Crystal	Space group	System	Method	Remark	Result	expt.
MoSSe	-	2D sheet	PBE	doubtful	valence band maximum below the vacuum level 6.01 eV	-
monoclinic TiSnSe2Te2	Pm, No. 6	neutral V_Se (next to 2 Sn and 1 Ti), 24-atom cell, from the pure elements	rev-vdW-DF2	-	energy of formation 1.13 eV	-
trigonal ordered Mg0.5Zn0.5O	P3m1, No. 156	-	LDA	-	theoretical widest band gap in the vicinity of the Fermi level 1.525 eV; theoretical electronic gap between occupied and empty levels 1.525 eV	Mg0.5Zn0.5O (alloy, P63mc): band gap 4.5 eV (film)
fluorite-type cobalt disilicide	-	-	PBE	doubtful: it includes the strain energy of another functional's geometry	formation energy -0.45 eV atom⁻¹	formation enthalpy -102.9 kJ/mol
rhombohedral HfNbCN	R3m, No. 160	Ti_Nb, 1 in 7	PBEsol	doubtful: it includes the strain energy of another functional's geometry	substitutional energy -0.93 eV	-
orthorhombic SbSeI (antimony selenoiodide)	Pnma, No. 62	neutral I_i, 24-atom cell, from the pure elements	PBE+D3(BJ)	-	energy of formation 2.17 eV	-
monoclinic Be6Te5S	Cm, No. 8	-	PET-MAD-S 1.6 (machine-learned potential)	-	formation energy -0.56 eV atom⁻¹	-
T2-MgAl2C2	P-3m1	-	PW91	-	theoretical band-gap energy 1.76 eV	-